Simulation summary

Compound & Space group & Theory & Result & expt. \\
\hline
Ca₂MgGa₃ & R3̄m, rhombohedral & PET-MAD-S 1.6 (machine-learned potential) & bulk modulus K 44 GPa & - \\
strontium zinc oxide (SrZnO₂) & R3̄m, rhombohedral & HSE06 hybrid DFT & average volume per atom 19.0 Å^3/atom & SrZnO2 (Pnma): volume = 13.90 Å³/atom (diffraction) \\